DFT results

When BaAl2Se4 (space group Ama2) is calculated with GGA-PBEsol, the lowest optical phonon frequency at Γ (imaginary shown as negative) is -37.98 cm⁻¹, the average ε∞ is 5.522 and the directionally averaged long-wavelength refractive index is 2.350.
When Sr2MgCu (space group P4mm, #99) is calculated with GGA-PBEsol, the V/N is 30.3 A^3/atom.
When γ-titanium monoaluminide (space group P4/mmm, #123) ([001], [110] shear strain component = +3.6%) is calculated with PBEsol+DMFT, the largest persistent d-electron local moment in the paramagnet is 0.300 μ_B, the largest unscreened (instantaneous) d-shell local moment is 1.660 μ_B and the effective mass enhancement is 1.298.
We ran HSE on A15 V3Sn ((001) plane strained biaxially by +1%) (remark: without LO-TO splitting) and found that its maximum zone-center phonon frequency (no LO-TO splitting) is 264 cm⁻¹.
We ran r2SCAN+D3(BJ)-ATM on ScAgF4 (space group P4/mmm, #123) and found that its average ε∞ is 2.879, its directionally averaged long-wavelength refractive index is 1.697 and its Δn (ne − no) is 0.013.
When BaCa2Ag (space group P4/mmm) is calculated with MACE-MPA-0 (machine-learned potential), the G_VRH is 10.85 GPa, the E_VRH is 27.44 GPa, the C11 is 40.19 GPa, the C12 is 7.05 GPa, the C13 is 11.83 GPa and the C33 is 33.56 GPa.
We ran HSE on BaCaOS (space group P63mc, #186) (remark: without LO-TO splitting) and found that its maximum zone-center phonon frequency (no LO-TO splitting) is 550 cm⁻¹.
When ZrTi2Ru (space group P4/mmm, #123) is calculated with GGA-PBEsol, the ρ × λ (directional average) is 9.448 10⁻¹⁶ Ω m², the basal-plane ρλ is 8.054 10⁻¹⁶ Ω m², the c-axis resistivity scaling figure of merit (ρ0λ) is 14.46 10⁻¹⁶ Ω m², the Poisson's ratio (Voigt–Reuss–Hill average) is 0.286, the isotropic aggregate VP is 5.773 km/s and the transverse acoustic velocity vT in polycrystalline form is 3.159 km/s.
When TaRuIrRh (space group Pmmm, #47) (in the TaRuIrCo lattice) is calculated with GGA-PBEsol, the bulk resistivity at room temperature is 7.8 μΩ cm.
We ran DFT-LDA on Ti2S (space group P63/mmc, #194) and found that its V/N is 15.1 A^3/atom. In the lab, Ti2S (Pnnm) shows a volume of 14.72 Å³/atom (diffraction).
When CuSiSbS (space group R3m, #160) is calculated with TASK, the me* is 0.25 mₑ.
When AgNiSn (space group P42/mmc, #131) is calculated with PET-OMat-S (machine-learned potential), the E_form is -0.05 eV/atom.